Formula  Symmetry  System  experiment  Functional  Remark  Result
PTaO4  Cmmm  -  -  DFT (PBE)  doubtful  isotropic shear modulus μ (Hill approximation) 83.68 GPa; polycrystalline Young's modulus (Hill) 193.2 GPa; VRH Poisson's ratio 0.154; longitudinal acoustic velocity (polycrystalline average) 5.502 km/s; transverse acoustic velocity v_T in polycrystalline form 3.518 km/s; θ_D from elastic constants 512.9 K
Al₂NP  R3m  -  -  revPBE  without LO-TO splitting  top zone-centre optical mode 622 cm⁻¹
Ta₆NbC₇  R-3m  -  -  RPBE  -  electronic DOS in a window of about ±0.4 eV centered on the Fermi energy 0.309 states/eV per atom
TiSe₂O₆  P2₁/c  biaxially strained by +1.5% in the (100) plane  -  HSE03  -  calculated band gap 3.69 eV
PbTiCl₆  R3  -  -  rev-vdW-DF2  -  calculated band gap 2.02 eV
BaSrHfZrO6  P2/m  at 6 GPa  -  MACE-MPA-0+D3(BJ) (machine-learned potential)  -  cell volume per atom 14.0 Å³ per atom
Li₅FBr₄  I4/mmm  -  -  DFT (PBEsol)  -  D_calc 3.243 g cm⁻³; mean distance to the closest neighbouring atom 2.377 Å; unit-cell parameter a 8.610 Å; c-axis lattice parameter 5.157 Å; average distance from the Li site to the atoms in its nearest-neighbour shell 2.568 Å
AlGa₃O₆  R3  biaxially strained by +1.5% in the (0001) plane  -  DFT (PBE)  -  static dielectric constant 16.0
NbWO₅  I4mm  at p = 6 GPa  -  DFT (PBE)  -  unit-cell parameter a 5.251 Å; c-axis lattice parameter 9.055 Å; D_calc 4.745 g cm⁻³; mean distance to the closest neighbouring atom 1.858 Å; smallest first-neighbour distance of niobium 1.882 Å; distance from niobium to the furthest atom in its first coordination sphere 1.931 Å
hcp Ru  P6₃/mmc  biaxially strained by -0.75% in the (10-10) plane  -  GFN1-xTB (tight binding)  -  strain energy 2.448 meV per atom; average in-plane stress (tensile positive) -3.909 GPa
LiMnAs  P4/nmm  -  a = 4.262 Å (10 K, neutron powder diffraction), density 4.02 g/cm³ (LiMnP type, measured density)  DFT (PBEsol)  -  unit-cell parameter a 4.074 Å; c-axis lattice parameter 6.070 Å; D_calc 4.510 g cm⁻³; mean distance to the closest neighbouring atom 2.518 Å
Pt₂Ge  P6₃/mmc  at p = 20 GPa  -  MACE-MPA-0 (machine-learned potential)  -  cell volume per atom 14.4 Å³ per atom
NaInCl4  P3m1  on the lattice of NaInBr4  -  DFT-LDA  -  elastic constant C11 -7.63 GPa; elastic constant C12 -16.29 GPa; elastic constant C13 -45.21 GPa; elastic constant C33 -70.20 GPa; elastic constant C44 1.54 GPa
Rb₂TaNbO₆  Pmm2  -  -  DFT (PBEsol)  -  electron effective mass m* 0.48 m0
PtPdSi₂  Pmn2₁  uniaxial strain ∥ [100]: +2.4%, transverse dimensions constant  -  SevenNet-0 (machine-learned potential)  -  strain energy 4.178 meV per atom; uniaxial stress (+ tensile, − compressive) 3.639 GPa
GeBi₄Te₇  P-3m1  shear strain of +2.25% between the [11-20] and [1-100] directions  -  rev-vdW-DF2  -  directionally averaged hole effective mass (harmonic mean) 0.085 m0; strain energy 1.477 meV per atom; shear stress τ 0.634 GPa
Ti₇TaSiC₃  Cm  -  -  DFT (PBEsol)  -  cell volume per atom 14.4 Å³ per atom
LaAu3GeAl  P2/m  -  -  DFT (PBE)  -  formation energy per atom -0.56 eV/atom
FeSb2  Pnnm  -  formation enthalpy -15.1 kJ/mol, or -0.0522 eV/atom (298 K)  SevenNet-l3i5 (machine-learned potential)  -  formation energy per atom -0.06 eV/atom
AlB₇P₈  P-6m2  at p = 3 GPa  -  PBE+D3(BJ)  -  cell volume per atom 14.9 Å³ per atom
Sn₇Si₅  P3m1  biaxially strained by -1% in the (0001) plane  -  DFT (PBE)  -  electronic DOS in a window of about ±0.4 eV centered on the Fermi energy 0.143 states/eV per atom; average in-plane stress (tensile positive) -0.988 GPa
trigonal Te  -  -  C44 31.4 GPa (trigonal, adiabatic), Poisson's ratio 0.33 (hexagonal), longitudinal speed of sound 2610 m/s (hexagonal, 293 K), transverse speed of sound 1.41 km/s (polycrystal, 98% dense, ultrasonic pulse-echo), Debye temperature 153 K (trigonal)  PBE+D3  -  elastic constant C44 38.63 GPa; VRH Poisson's ratio 0.226; longitudinal acoustic velocity (polycrystalline average) 3.035 km/s; transverse acoustic velocity v_T in polycrystalline form 1.806 km/s; θ_D from elastic constants 184.9 K
berlinite AlPO₄  P3₁21  biaxially strained by -2% in the (0001) plane  unstrained AlPO4 (berlinite, P3121): a = 4.943, c = 10.974 Å, density 2.618 g/cm³ (calculated from X-ray cell)  DFT (PBE)  -  unit-cell parameter a 4.955 Å; c-axis lattice parameter 11.25 Å; D_calc 2.540 g cm⁻³; mean distance to the closest neighbouring atom 1.584 Å; smallest first-neighbour distance of phosphorus 1.549 Å; distance from phosphorus to the furthest atom in its first coordination sphere 1.550 Å
IrRu₃Si₄  Pm  using the IrNi₃Si₄ cell parameters  -  DFT-LDA  -  electronic DOS in a window of about ±0.2 eV centered on the Fermi energy 0.612 states/eV per atom
Ta₃CrSe₈  -  2D sheet  -  DFT (PBE)  -  electronic DOS in a window of about ±0.2 eV centered on the Fermi energy 0.293 states/eV per atom; spin polarization around the Fermi energy -36.96 %
MnGe  P213  +1.5% biaxial strain in the (001) plane  -  MACE-MPA-0 (machine-learned potential)  -  strain energy 4.609 meV per atom; average in-plane stress (tensile positive) 3.549 GPa
Sn₂S₃Se  Ima2  biaxially strained by +1% in the (001) plane  -  DFT (PBE)  -  cell volume per atom 25.6 Å³ per atom
γ-Ni  -  -  bulk modulus 190 GPa (polycrystal, 300 K)  DFT (PBEsol)  -  bulk modulus K 232 GPa
GeZrO₄  Cmmm  -  -  DFT (PBEsol)  -  static dielectric constant 24.4
SnGe₂SiO₈  Cmm2  -  -  vdW-DF-cx  -  electron effective mass m* 0.22 m0
AlB2-type WB₂  -  -  -  DFT (PBEsol)  -  elastic constant C13 278.7 GPa; elastic constant C33 410.6 GPa; elastic constant C44 146.6 GPa
CuPt-ordered In₂PAs  -  -  -  GFN1-xTB (tight binding)  -  isotropic shear modulus μ (Hill approximation) 19.30 GPa; polycrystalline Young's modulus (Hill) 52.31 GPa; elastic constant C11 90.08 GPa; elastic constant C12 47.97 GPa; elastic constant C13 42.56 GPa; elastic constant C33 95.71 GPa